Calculated properties

[PBEsol] open-framework Si (Si24) (space group Cmcm): atomic volume = 22 Å³/atom; vs measured: Si (Fd-3m): volume 20.02 Å³/atom (298 K, diffraction)
[PBEsol] PdPtMn2 (space group Pmmm): density of states within about 0.4 eV of the Fermi energy = 0.471 states/eV per atom, highest spin moment of any atom = 4.066 μB; vs measured: PdPtMn2 (L1_0 (CuAu-I type), Pt/Pd disordered, P4/mmm): ordered moment 4.093 μB (for Mn, 296 K, neutron powder diffraction)